First-principles data

NiSnO3 [R3c] by PBEsol+DMFT (remark: not the ground state) => theoretical energy gap 2.5 eV
rutile GeO2, [110] axis strained by +2%, remaining dimensions unchanged by DFT (PBEsol) => softest optical mode frequency at q = 0 (negative if unstable) 156.1 cm^-1, orientationally averaged electronic relative permittivity εr,∞ 4.506, mean long-wavelength refractive index 2.123; vs measured: unstrained GeO2 (P42/mnm): electronic permittivity = 4.4 (along c); unstrained GeO2 (crystalline, 6-coordinated Ge, P42/mnm): refractive index = 2.016 (at 589 nm, mean over crystal directions if anisotropic)
CsNaSe [P-6m2] by HSE06 hybrid DFT => formation enthalpy -1.1 eV/atom
TlGaCl5F [P1] by r2SCAN+D3(BJ)-ATM (remark: doubtful: it includes the strain energy of another functional's geometry) => formation enthalpy -1.3 eV/atom
W2RuPt [Cmmm] by HSE06 hybrid DFT => formation enthalpy -0.1 eV/atom
La2In3AgS8 [Imm2] by DFT-LDA => V/N 25 Å³/atom
Cs2HgSiSe4 [I-42m] by DFT (PBEsol) (remark: doubtful) => electron effective mass m* 0.31 m0
Co7Al [Fm-3m] by HSE06 hybrid DFT (remark: without LO-TO splitting) => highest optical phonon frequency at Γ 346 cm^-1